When a sheet of Pt2S3Se (Cm) (2 layers) is calculated with HSE06+D3, the calculated band gap is 1.55 eV.
When ZrTiNb2I12 (C2/m) is calculated with r²SCAN+D3(BJ), the E_f is -1.04 eV per atom.
We ran DFT-PBEsol on a (110) slab of TaCo₄Al₅ (P4/mmm, No. 123) (t_film = 8.0 Å) and found that its vacuum work function is 4.73 eV.
We ran r²SCAN+rVV10 on the (10-10) surface of NiZn2Al6 (P-62m) (6.0 Å film) and found that its average DOS within approximately ±0.2 eV of the Fermi level is 0.361 states/eV per atom.
We ran DFT (r2SCAN) on a neutral N interstitial in Ta3Ru (Pm-3n) (32-atom cell, Ta-rich) and found that its formation energy is 0.05 eV.
When a Cr dopant on an Al site in FeSi-type PdAl (1 of 16 replaced) is calculated with hybrid DFT (HSE06), the average DOS within approximately ±0.4 eV of the Fermi level is 0.267 states/eV per atom, the electron spin polarization in an energy window around E_F is 15.07 %, the M_tot per cell is 2.944 μB and the largest atomic spin magnetic moment is 3.704 μB.
We ran TM on a Zn dopant on an Al site (next to 3 As and 1 P) in Ga₅Al₃P₆As₂ (Cm, No. 8) (1 of 6 replaced) and found that its calculated width of the largest electronic gap close to E_F is 1.273 eV and its calculated HOMO-LUMO energy gap ΔE_HL is 0.000 eV.
We ran hybrid DFT (HSE06) on a (110) slab of MgSc₂Mn (P4/mmm, No. 123) (t_film = 6.7 Å) (remark: doubtful) and found that its vacuum work function is 3.48 eV.
We ran MS2 on Fe12SiGe3 (Pm-3m) and found that its E_f is -0.17 eV per atom.
When an Al dopant on a Sn site in YScPd₄Sn₂ (R-3m, No. 166) (1 of 8 replaced) is calculated with hybrid DFT (HSE06) (remark: doubtful), the substitution energy is -0.11 eV.
When a vanadium dopant on a Bi site in alpha-bismuth(III) selenide (1 of 14 replaced) is calculated with r²SCAN+rVV10, the a-axis lattice constant is 4.110 Å, the c-axis lattice parameter is 29.21 Å, the avg. dopant–NN distance (6 neighbors) is 2.650 Å and the relative change in mean atomic volume is -2.240 %.
When a C dopant on a N site (next to 2 Al and 2 Sc) in ordered Sc₀.₆₂₅Al₀.₃₇₅N (P-4, No. 81) (1 of 16 replaced) is calculated with DFT (r2SCAN), the substitution energy is 4.22 eV.
When a (001) slab of CaAuIn₂ (Cmcm, No. 63) (t_film = 11.3 Å) is calculated with HISS+SOC, the calculated band gap is 0.00 eV. In the lab, bulk CaAuIn2 (Cmcm) shows a band gap of 0 eV (metallic, no gap).
When a Cr dopant on an Ir site in D019 MoIr₃ (1 of 18 replaced) is calculated with DFT-PBEsol, the average DOS within approximately ±0.4 eV of the Fermi level is 0.582 states/eV per atom.
When a (11-20) slab of AuCoO₂ (R-3m, No. 166) (t_film = 7.2 Å) is calculated with DFT-PBEsol (remark: doubtful), the surface energy per unit area is 1.47 J m⁻².
We ran DFT (r2SCAN) on a neutral Br vacancy (site 2 of 2) in CsNaPb2Br6 (R3) (30-atom cell) and found that its avg. 1NN radial relaxation around the defect (+ outward, − inward) is -0.085 Å and its largest host-atom relaxation distance is 0.600 Å.